Calculated properties

formula; space group; system; functional; remark; result; lab value
B3Si; Imma; -; GW (G0W0 from HSE06); -; "calculated widest gap near the Fermi level 2.308 eV; calculated gap between filled and empty levels 2.308 eV"; band gap = 2.0 eV (diffuse reflectance)
Zn₂Cd₆SSe₇; P3m1; point defect Zn_{Cd}⁰ (site 3 of 6), supercell of 48 atoms; DFT-LDA; -; "calculated widest gap near the Fermi level 0.384 eV; calculated gap between filled and empty levels 0.384 eV"; -
strontium trisulfide; Aea2; point defect Lu_{Sr}, 25% Lu substitution; r²SCAN; -; "calculated widest gap near the Fermi level 0.280 eV; calculated gap between filled and empty levels 0.280 eV"; -
NaLiZnTe2; P3m1; Hg substituting for Na, 1 in 9; r²SCAN; doubtful: the moment doesn't fit the electron count, so bands are partly filled on this k-mesh; "calculated widest gap near the Fermi level 0.663 eV; calculated gap between filled and empty levels 0.000 eV"; -
AlGa₂InAs₄; Amm2; point defect Zn_{Al}, sublattice concentration 1/4; r²SCAN+D3(BJ); -; "calculated widest gap near the Fermi level 0.906 eV; calculated gap between filled and empty levels 0.000 eV"; -
hexagonal WO3; P6/mmm; Mn substituting for W, 11.1% Mn; HISS; doubtful; calculated widest gap near the Fermi level 1.394 eV; WO3 (hexagonal, P6/mmm): band gap = 2.74 eV (nanostructure, UV-vis diffuse reflectance)
Y4Zr3O12; P-1; P substituting for O (site 1 of 6), 1 in 24; revPBE0; doubtful; calculated widest gap near the Fermi level 2.478 eV; -
ordered ZnS₀.₅Te₀.₅; R3m; point defect V_{S}⁰, supercell of 28 atoms; PBE0@PBE; -; "calculated widest gap near the Fermi level 2.353 eV; calculated gap between filled and empty levels 2.353 eV"; undoped ZnS0.5Te0.5 (alloy): band gap = 2.36 eV
ordered Sn₀.₅Ge₀.₅Te; C2; -; HSE; -; "calculated widest gap near the Fermi level 0.426 eV; calculated gap between filled and empty levels 0.426 eV"; -
AuLaS₂; Pc; -; DFT-LDA; -; "calculated widest gap near the Fermi level 1.532 eV; calculated gap between filled and empty levels 1.532 eV"; -
ordered In₀.₂₅Ga₀.₇₅S; R3m; point defect V_{S}⁰ (site 1 of 4), supercell of 32 atoms; DFT-LDA; -; "calculated widest gap near the Fermi level 0.438 eV; calculated gap between filled and empty levels 0.438 eV"; -
rutile germanium oxide; P4₂/mnm; point defect Mg_{Ge}, sublattice concentration 1/8; HISS; -; "calculated widest gap near the Fermi level 3.608 eV; net spin moment of the cell 2 μB; largest spin moment on one atom 0.329 μB"; undoped GeO2 (rutile, P42/mnm): band gap = 4.68 eV
Ta₄SrO₁₁; P6₃22; point defect Sb_{Ta} (site 1 of 2), sublattice concentration 1/8; DSH; -; "calculated widest gap near the Fermi level 6.217 eV; calculated gap between filled and empty levels 6.217 eV"; -
chalcopyrite-type zinc tin antimonide; -; -; HSE; -; "calculated widest gap near the Fermi level 0.484 eV; calculated gap between filled and empty levels 0.484 eV"; band gap = 0.4 eV (chalcopyrite, 298 K)
TiSn3S8; P3m1; neutral S-on-Sn antisite (site 3 of 3), 48-atom cell; HSE06+D3(BJ); doubtful: the cells may differ in a second way, such as a distortion that only some of them made, so their differences needn't come from the stated change; "calculated widest gap near the Fermi level 1.422 eV; calculated gap between filled and empty levels 1.422 eV"; -
Ga₇P₆Sb; R3m; -; r²SCAN; -; "calculated widest gap near the Fermi level 0.243 eV; calculated gap between filled and empty levels 0.243 eV"; -
Ga3Al4N7; C2/m; -; HSE; -; "calculated widest gap near the Fermi level 3.555 eV; calculated gap between filled and empty levels 3.555 eV"; -
ZnCd₄S₃Se₂; Cm; -; HSE; -; "calculated widest gap near the Fermi level 1.827 eV; calculated gap between filled and empty levels 1.827 eV"; -
HPb2PF10; P-1; -; HSE; -; "calculated widest gap near the Fermi level 6.970 eV; calculated gap between filled and empty levels 6.970 eV"; -
α-molybdenum(IV) telluride; -; -; M05-2X; -; "calculated widest gap near the Fermi level 3.250 eV; calculated gap between filled and empty levels 3.250 eV"; band gap = 1.0 eV (indirect, bulk)
K₂CsBr₃; P-3m1; point defect V_{Br}⁰ (next to 3 Cs and 3 K), supercell of 24 atoms; GW (G0W0 from r²SCAN); -; "calculated widest gap near the Fermi level 4.402 eV; calculated gap between filled and empty levels 1.663 eV"; -
Ba3V2O8; R-3m; Rh substituting for V, 1 in 4; HISS; -; "calculated widest gap near the Fermi level 3.472 eV; calculated gap between filled and empty levels 3.472 eV"; undoped Ba3V2O8 (R-3m): band gap = 3.8 eV (powder, diffuse reflectance)
AlGaIn₂As₄; P3m1; point defect V_{In}⁰ (site 2 of 2), supercell of 32 atoms; r²SCAN; -; "calculated widest gap near the Fermi level 0.336 eV; calculated gap between filled and empty levels 0.000 eV"; -
antifluorite magnesium methanide; -; point defect Se_{Mg}, sublattice concentration 1/32; HISS; -; "calculated widest gap near the Fermi level 1.469 eV; calculated gap between filled and empty levels 1.469 eV"; -